First-principles data

LiCu2Sb2 (lithium copper antimonide) (I4/mmm, no. 139) was studied in DFT-PBEsol, where its D(E) averaged from about 0.2 eV below to about 0.2 eV above E_F equals 0.242 states/eV per atom. TiV2TaC4 (titanium vanadium tantalum carbide) (Pmm2, no. 25) was studied in WC, where its D(E) averaged from about 0.2 eV below to about 0.2 eV above E_F equals 0.428 states/eV per atom. Within DFT-HSE06, PbAg2Se2Te (Cmc21, no. 36) is found to have a theoretical E_g of 0.00 eV. Within DFT-r2SCAN, NaCd2GaSe3S (Cm) (remark: without LO-TO splitting) is found to have a highest Γ-point phonon frequency of 335 cm⁻¹. Within TASK, NaLiSe (sodium lithium selenide) (F-43m, no. 216) is found to have a theoretical lowest direct bandgap of 4.933 eV. Within DFT (LDA), HfRuVN3 (hafnium ruthenium vanadium nitride) (Imm2, no. 44) (remark: doubtful: it includes the strain energy of another functional's geometry) is found to have an E_form of -1.29 eV atom⁻¹. Within DFT-r2SCAN, CdSiP2 (I-42d) is found to have a lowest ω_opt(Γ) (< 0 if imaginary) of 69.37 cm⁻¹, a direction-averaged optical dielectric constant of 9.607 and a polarization-averaged long-wavelength refractive index of 3.100. Measurements on it find a refractive index of 3.11 (at 1064 nm, along c, quoted index for the pump beam). Within DFT-r2SCAN, Hf2SiO (P63/mmc, no. 194) is found to have a lowest ω_opt(Γ) (< 0 if imaginary) of 60.65 cm⁻¹. V2NbSi2 (vanadium niobium silicide) (P4/mbm, no. 127) was studied in DFT-PBEsol, where its E_form equals -0.55 eV atom⁻¹. Within MACE-MPA-0 (machine-learned potential), intermetallic CoNiAg (I4mm, no. 107) is found to have a bulk modulus B_0 of 135 GPa. Nb3CrC4 (niobium chromium carbide) (Pm-3m, no. 221) ((001) in-plane biaxial strain of -1%) was studied in PET-OMat-S (machine-learned potential) (remark: without LO-TO splitting), where its highest Γ-point phonon frequency equals 599 cm⁻¹. Within DFT-PBEsol, intermetallic Cr2RuIr5 (I4/mmm, no. 139) is found to have a bulk modulus B_0 of 343 GPa. Within DFT-PBEsol, AuIrSe2 (R-3m) is found to have an atomic volume of 21.9 Å³/atom. Within DFT-PBEsol, ordered Mg0.25Cd0.25Zn0.5 (I-4m2, no. 119) is found to have a bulk modulus B_0 of 62 GPa. Within DFT-PBEsol, YZn2Ge (yttrium zinc germanide) (P4/mmm, no. 123) ((001) in-plane biaxial strain of +0.8%) is found to have a D(E) averaged from about 0.2 eV below to about 0.2 eV above E_F of 0.291 states/eV per atom, a mean carrier speed at the Fermi energy of 8.880 10⁵ m/s, a strain energy E_s of 1.346 meV/atom and a direction-averaged in-plane stress σ_ip (positive for tension) of 1.526 GPa. Within DFT-PBEsol, intermetallic TiIrZnAl (F-43m, no. 216) is found to have a bulk modulus B_0 of 184 GPa. Within DFT-HSE06, Hf2MoIn (P4/mmm) (remark: without LO-TO splitting) is found to have a highest Γ-point phonon frequency of 205 cm⁻¹. Within PET-OMat-S (machine-learned potential), intermetallic Zr2GaBi3 (P-4m2, no. 115) is found to have an arithmetic mean of the Voigt and Reuss shear moduli of 37.63 GPa, a modulus of elasticity (Hill average) of 96.37 GPa, an elastic stiffness constant C11 of 94.80 GPa, an elastic stiffness constant C12 of 53.71 GPa, an elastic stiffness constant C13 of 63.77 GPa and an elastic stiffness constant C33 of 112.7 GPa. half-Heusler CuMgSb (F-43m, no. 216) was studied in DFT-r2SCAN, where its bulk modulus B_0 equals 75 GPa. intermetallic PdAu3 (I4/mmm, no. 139) was studied in DFT-PBEsol, where its D(E) averaged from about 0.2 eV below to about 0.2 eV above E_F equals 0.328 states/eV per atom, its mean carrier speed at the Fermi energy equals 9.175 10⁵ m/s, its direction-averaged Drude plasma frequency equals 7.192 eV, its basal-plane Drude plasma energy ħω_p equals 7.170 eV, its bare c-axis plasma frequency ω_p,c equals 7.236 eV and its (ρλ)_avg over directions equals 9.741 10⁻¹⁶ Ω m². As4Se5 (P21/m, no. 11) was studied in MACE-MPA-0+D3(BJ) (machine-learned potential), where its lowest ω_opt(Γ) (< 0 if imaginary) equals 19.27 cm⁻¹. Within DFT-PBEsol, Sc2CoIn (P4/mmm) (-0.5% biaxial strain in the (100) plane) is found to have a theoretical E_g of 0.00 eV. intermetallic ScZrZnCd (I4/mmm, no. 139) (with the lattice vectors of YZrZnCd) was studied in DFT-r2SCAN, where its nearest-neighbor distance averaged over all atoms equals 3.046 angstrom and its mean distance d_avg of the 14 nearest atoms from the Sc site equals 3.257 angstrom. Within GAM, HfRh2Ni (P4/mmm) (remark: without LO-TO splitting) is found to have a highest Γ-point phonon frequency of 231 cm⁻¹.